* 2H graphite (C), 2D slab, 3 layers: DFT-LDA (remark: doubtful) work function 4.58 eV [experimental value: C (graphene, P63/mmc): work function 4.6 eV (monolayer)]
* (0 1 0) Ba₆SiGeI₄ surface (#43), 10.7 Å film: PW91 computed band gap 0.73 eV
* WMoO₆ (#103): B3LYP computed band gap 2.28 eV
* Fe3CoPdNi (Amm2), (010) surface, 3.7 Å film: r2SCAN+rVV10 (remark: doubtful: it includes the strain energy of another functional's geometry) surface energy 2.44 J/m²